Simulation summary

According to DFT (PBEsol), Ag2O4Sc [I41/a] has a computed band gap of 0.00 eV.
At the MS-B86bl level, tellurium(IV) oxide [Ima2] (shear strain of +1.5% between the [001] and [100] directions) shows a computed band gap of 2.95 eV. In the lab, TeO2 (P41212) shows an optical gap of 3.69 eV (from a Tauc plot for an indirect gap, at room temperature, by diffuse reflectance, on a powder).
At the r2SCAN meta-GGA level, GaRu2V [P4/mmm] shows a computed band gap of 0.00 eV.
According to vdW-DF-C09, C3H3BrO2 [Cmc21] (at a pressure of 4 GPa) has a computed band gap of 2.71 eV.